formula  space group  theory  atomic volume [Å³/atom]  experimental value
SrMnGa$_2$O$_6$  P2$_1$/c, monoclinic  r²SCAN+U  11.0  -
Mn$_2$GaAl  P4/mmm, tetragonal  DFT-r2SCAN  14.0  -
Mg$_2$InC  Cm, monoclinic  DFT-r2SCAN  19.6  -
SiI$_4$  Pbcn, orthorhombic  DFT-r2SCAN  47.2  SiI4 (Pa-3): volume = 42.98 Å³/atom (diffraction)
BaGa2TiO6  R3m  DFT-r2SCAN  11.8  -
Re$_5$Os$_4$B  P6$_3$/mmc, hexagonal  DFT-r2SCAN  13.6  -
LiO$_2$  R$\bar{3}$m, rhombohedral  DFT-r2SCAN  9.0  LiO2 (Fm-3m): volume = 8.59 Å³/atom (diffraction)
Bi2SnS5  P21/m  DFT-r2SCAN  28.3  -
CaPt$_3$P$_2$F$_2$  C2/m, monoclinic  DFT-r2SCAN  15.6  -
Ac$_2$PdSiO$_6$  P2$_1$/c, monoclinic  DFT-r2SCAN  14.9  -
Ag$_4$Cr$_5$V$_3$Se$_{16}$  P2/m, monoclinic  r²SCAN+rVV10  21.5  -
Sr$_2$YAlO$_5$  C2/m, monoclinic  DFT-r2SCAN  13.1  -